Calculated properties

YVCu<sub>2</sub>Te<sub>4</sub> (P2/m, No. 10) by DFT (PBEsol) (remark: without LO-TO splitting) => top optical phonon 206 cm⁻¹
epsilon-indium monoselenide (P-6m2, No. 187) by HSE06+D3 (remark: without LO-TO splitting) => top optical phonon 230 cm⁻¹ [experiment: highest zone-centre phonon 226 cm⁻¹ (Raman scattering)]
Au2SbCuIn2 (P-4m2) by DFT (PBEsol) (remark: without LO-TO splitting) => top optical phonon 159 cm⁻¹
ScAgCuGa (F-43m) by r2SCAN meta-GGA (remark: without LO-TO splitting) => top optical phonon 235 cm⁻¹
HfSn<sub>3</sub>Zr<sub>4</sub>C<sub>2</sub> (Fmmm, No. 69) by r2SCAN meta-GGA (remark: without LO-TO splitting) => top optical phonon 590 cm⁻¹
Cs<sub>2</sub>TiF<sub>4</sub>Cl<sub>2</sub> (C2/m, No. 12) by HSE06 hybrid DFT (remark: without LO-TO splitting) => top optical phonon 597 cm⁻¹
YNiSi<sub>2</sub> (Amm2, No. 38) by r2SCAN meta-GGA (remark: without LO-TO splitting) => top optical phonon 549 cm⁻¹
Dy1 P2 Ru2 (I4/mmm, no. 139) by SevenNet-0 (machine-learned potential) (remark: without LO-TO splitting) => top optical phonon 327 cm⁻¹
ZrMoSe<sub>4</sub> (Pmmn, No. 59) by rVV10 (remark: without LO-TO splitting) => top optical phonon 272 cm⁻¹
ordered Hg<sub>0.4</sub>Zn<sub>0.6</sub>S (R3m, No. 160), +1% uniaxial strain along [11-20] by HSE06 hybrid DFT (remark: without LO-TO splitting) => top optical phonon 334 cm⁻¹
AgF2 (P21/c), +0.5% biaxial strain in the (001) plane by r2SCAN meta-GGA (remark: without LO-TO splitting) => top optical phonon 477 cm⁻¹
Cd<sub>6</sub>S<sub>5</sub>Te (Cm, No. 8) by Stillinger-Weber (force field) (remark: without LO-TO splitting) => top optical phonon 374 cm⁻¹